Calculations on zinc metagermanate in Pnma with HSE12 yield a calculated largest gap near E<sub>F</sub> of 4.693 eV and a calculated E<sub>gap</sub> (HOMO-LUMO) of 4.693 eV.
Calculations on W<sub>Nb</sub> in Cu<sub>3</sub>Nb<sub>2</sub>O<sub>8</sub> in P-1 (1-in-4 replacement) with r²SCAN+D3(BJ) (remark: not the ground state) yield a calculated largest gap near E<sub>F</sub> of 0.964 eV and a calculated E<sub>gap</sub> (HOMO-LUMO) of 0.000 eV. Experimentally, Cu3Nb2O8 (P-1) has a band gap of 2.5 eV (film, 145 nm, 295 K, UV-vis absorption edge).
Calculations on BaH<sub>4</sub>O<sub>2</sub>Br<sub>2</sub> in C2/c with AM05 yield a calculated largest gap near E<sub>F</sub> of 4.414 eV and a calculated E<sub>gap</sub> (HOMO-LUMO) of 4.414 eV.
With r²SCAN+rVV10, we obtain for AsOF in Pna21 a calculated largest gap near E<sub>F</sub> of 4.519 eV and a calculated E<sub>gap</sub> (HOMO-LUMO) of 4.519 eV.
With hybrid DFT (HSE06), we obtain for Pb<sub>Ga</sub> (site 2 of 3) in In<sub>2</sub>Ga<sub>3</sub>AlP<sub>6</sub> in Pm (1-in-6 replacement) (remark: doubtful) a calculated largest gap near E<sub>F</sub> of 0.642 eV, a total spin moment m<sub>s</sub> of the cell of 0.000 Bohr magnetons and a largest atomic spin magnetic moment of 0.000 Bohr magnetons.
With vdW-DF2, we obtain for Te<sub>Al</sub> in chalcopyrite copper aluminum diselenide (1-in-8 replacement) (remark: doubtful) a calculated largest gap near E<sub>F</sub> of 0.390 eV. Experimentally, undoped CuAlSe2 (I-42d) has a band gap of 2.65 eV.
With DFT (r2SCAN), we obtain for Cd<sub>Zn</sub> in AgZn<sub>2</sub>AlS<sub>4</sub> in I-42m (1-in-8 replacement) a calculated largest gap near E<sub>F</sub> of 2.326 eV and a calculated E<sub>gap</sub> (HOMO-LUMO) of 2.326 eV.
Calculations on Ga<sub>6</sub>Al<sub>2</sub>Se<sub>5</sub>S<sub>3</sub> in P3m1 with rVV10 yield a calculated largest gap near E<sub>F</sub> of 0.870 eV and a calculated E<sub>gap</sub> (HOMO-LUMO) of 0.870 eV.
With hybrid DFT (HSE06), we obtain for Pd<sub>Ca</sub> in dicalcium aluminate in Ima2 (with 12.5% palladium) a calculated largest gap near E<sub>F</sub> of 2.746 eV, a calculated E<sub>gap</sub> (HOMO-LUMO) of 2.746 eV, a total spin moment m<sub>s</sub> of the cell of 2 Bohr magnetons and a largest atomic spin magnetic moment of 1.366 Bohr magnetons.
With r²SCAN+SOC, we obtain for In<sub>2</sub>Ga<sub>2</sub>S<sub>3</sub>Te in Pm a calculated largest gap near E<sub>F</sub> of 1.235 eV and a calculated E<sub>gap</sub> (HOMO-LUMO) of 1.235 eV.
Calculations on Mg3HgZn4Te8 in P3m1 with hybrid DFT (HSE06) yield a calculated largest gap near E<sub>F</sub> of 1.451 eV and a calculated E<sub>gap</sub> (HOMO-LUMO) of 1.451 eV.
With DFT (r2SCAN), we obtain for C<sub>N</sub> (site 3 of 4) in Y<sub>3</sub>Sc<sub>3</sub>In<sub>2</sub>N<sub>8</sub> in R-3m (1-in-24 replacement) a calculated largest gap near E<sub>F</sub> of 0.404 eV and a calculated E<sub>gap</sub> (HOMO-LUMO) of 0.172 eV.
With DFT-PBEsol, we obtain for rock salt strontium sulfide in Fm-3m a calculated largest gap near E<sub>F</sub> of 2.293 eV and a calculated E<sub>gap</sub> (HOMO-LUMO) of 2.293 eV. As measured, it has a band gap of 4.1 eV (298 K).
Calculations on Al<sub>2</sub>Te<sub>5</sub> in C2/m with HSE06+D3(BJ) yield a calculated largest gap near E<sub>F</sub> of 1.235 eV and a calculated E<sub>gap</sub> (HOMO-LUMO) of 1.235 eV.
With HSE03, we obtain for NaAuPbTe<sub>2</sub> in P-1 a calculated largest gap near E<sub>F</sub> of 1.387 eV and a calculated E<sub>gap</sub> (HOMO-LUMO) of 1.387 eV.
With PBE0, we obtain for Sb<sub>Te</sub> in ordered ZnSe<sub>0.75</sub>Te<sub>0.25</sub> in Pmm2 (1-in-4 replacement) a calculated largest gap near E<sub>F</sub> of 1.377 eV and a calculated E<sub>gap</sub> (HOMO-LUMO) of 0.000 eV.